First-principles data

BiSc3Te2 (space group #63) by DFT-PBEsol -> shear modulus of elasticity 38 GPa, Young's modulus E 96 GPa
B2 ScRu (space group Pm-3m) by DFT-PBEsol -> shear modulus of elasticity 59 GPa, Young's modulus E 157 GPa; vs experiment: Young's modulus 155 GPa (B2)
PdGe2Si21O48 (space group #5) by DFT-r2SCAN -> shear modulus of elasticity 36 GPa, Young's modulus E 81 GPa
honeycomb-ordered Na3Ni2SbO6 by DFT-r2SCAN -> shear modulus of elasticity 75 GPa, Young's modulus E 186 GPa
Ba4PtTi3O12 (space group P3m1) by DFT-r2SCAN -> shear modulus of elasticity 75 GPa, Young's modulus E 191 GPa
uranium dodecaboride (space group #225) by DFT-r2SCAN -> shear modulus of elasticity 234 GPa, Young's modulus E 527 GPa
AgHg2AlSe4 (space group #121) by DFT-r2SCAN -> shear modulus of elasticity 16 GPa, Young's modulus E 42 GPa
Mg14CdAl (space group P-6m2) by DFT-r2SCAN -> shear modulus of elasticity 23 GPa, Young's modulus E 59 GPa
HfTi4N6 (space group #63) by DFT (LDA) -> shear modulus of elasticity 178 GPa, Young's modulus E 442 GPa
YTi2Ga4 (space group #139) by DFT-PBEsol -> shear modulus of elasticity 64 GPa, Young's modulus E 160 GPa
TiNbTc2 (space group #225) by DFT-r2SCAN -> shear modulus of elasticity 101 GPa, Young's modulus E 265 GPa
Ti3Ru2 (space group #123) by DFT-r2SCAN -> shear modulus of elasticity 98 GPa, Young's modulus E 250 GPa
Sc2NiIn2Sn4 (space group #65) by r2SCAN+rVV10 -> shear modulus of elasticity 42 GPa, Young's modulus E 106 GPa
ordered Bi2Te1.5Se1.5 (space group #8) by r2SCAN+rVV10 -> shear modulus of elasticity 19 GPa, Young's modulus E 47 GPa
NbWO5 (space group P-1) by r2SCAN+U -> shear modulus of elasticity 77 GPa, Young's modulus E 189 GPa
βII-lithium iron silicate by r2SCAN+U -> shear modulus of elasticity 48 GPa, Young's modulus E 124 GPa
AgAuSc2O4 (space group P-3m1) by DFT-r2SCAN -> shear modulus of elasticity 41 GPa, Young's modulus E 112 GPa
beta-tantalum (space group #136) by DFT-PBEsol -> shear modulus of elasticity 62 GPa, Young's modulus E 170 GPa; vs experiment: Ta (Im-3m): shear modulus 70.7 GPa; Ta (P42/mnm): Young's modulus 188 GPa (film, nanoindentation)
Mg7Ga (space group #187) by DFT-r2SCAN -> shear modulus of elasticity 21 GPa, Young's modulus E 55 GPa
Ca2CdAs2 (space group Cm) by r2SCAN+rVV10 -> shear modulus of elasticity 34 GPa, Young's modulus E 85 GPa
Rh18Zn10AlB8 (space group #127) by DFT-r2SCAN -> shear modulus of elasticity 89 GPa, Young's modulus E 235 GPa
MoCrB2 (space group #109) by DFT-r2SCAN -> shear modulus of elasticity 208 GPa, Young's modulus E 494 GPa
TbBi2O4Br (space group #123) by DFT-r2SCAN -> shear modulus of elasticity 42 GPa, Young's modulus E 105 GPa
Ga14AlVO24 (space group #1) by DFT-r2SCAN -> shear modulus of elasticity 79 GPa, Young's modulus E 206 GPa